First-principles data

PET-OMat-S (machine-learned potential) gives ordered Hf0.25Zr0.75N [C2/m] (ε_[100] = +1.2%, uniaxial) a volume of 12.1 Å^3/atom.
SevenNet-l3i5 (machine-learned potential) gives Ta3SbS10 [Pmm2] (remark: doubtful: it relaxed to a cell whose proportions differ from the given one's by over 8%) a volume of 26.4 Å^3/atom.
PBEsol gives InAlAsSb [Pmm2] (+1.2% uniaxial strain along [001]) a volume of 28.6 Å^3/atom.
PBEsol gives Li2SnWSe6 [R3] a volume of 24.1 Å^3/atom.
MACE-MPA-0 (machine-learned potential) gives Ru3O8 [Cmmm] a volume of 11.2 Å^3/atom.
MEAM (force field) gives Fe7Co [Immm] (-0.5% (001) biaxial strain) a volume of 11.6 Å^3/atom.
LDA predicts that Li5SbO5 [C2/m] has a volume of 9.6 Å^3/atom. As measured, it has a volume of 9.64 Å³/atom (diffraction).
PBE gives CoNiSn2 [P4/mmm] a volume of 16.0 Å^3/atom.
PBEsol predicts that Hf4ZrN5 [R-3m] has a volume of 11.4 Å^3/atom.
PBEsol predicts that InGa2As2Sb [Imm2] (-1% (001) biaxial strain) has a volume of 26.0 Å^3/atom.
rVV10 gives ordered W0.5Mo0.5Te0.5Se1.5 [P1] (ε_[001] = -1%, uniaxial) (remark: doubtful: it relaxed to a cell whose proportions differ from the given one's by over 8%) a volume of 22.6 Å^3/atom.
PBE predicts that rhombohedral bismuth ferrite (-4.5% (0001) biaxial strain) (remark: not the ground state) has a volume of 11.7 Å^3/atom. In the lab, unstrained BiFeO3 (R3c) shows a volume of 12.46 Å³/atom (298 K, diffraction).
GFN1-xTB (tight binding) predicts that tungsten triselenide [P4/ncc] (-1.5% (001) biaxial strain) (remark: doubtful: it relaxed to a cell whose proportions differ from the given one's by over 8%) has a volume of 26.3 Å^3/atom.
PBEsol predicts that TlAgSe [P4/mmm] (15 GPa) has a volume of 22.3 Å^3/atom. In experiments on TlAgSe (Pnma) at ambient pressure, the volume is 25.11 Å³/atom (diffraction).
r2SCAN predicts that Ca3CdO4 [Cmmm] (ε_[100] = -1%, uniaxial) has a volume of 13.6 Å^3/atom.
PBE predicts that wurtzite InAs [P63mc] has a volume of 29.6 Å^3/atom. Measurements on InAs (F-43m) find a volume of 27.79 Å³/atom (diffraction).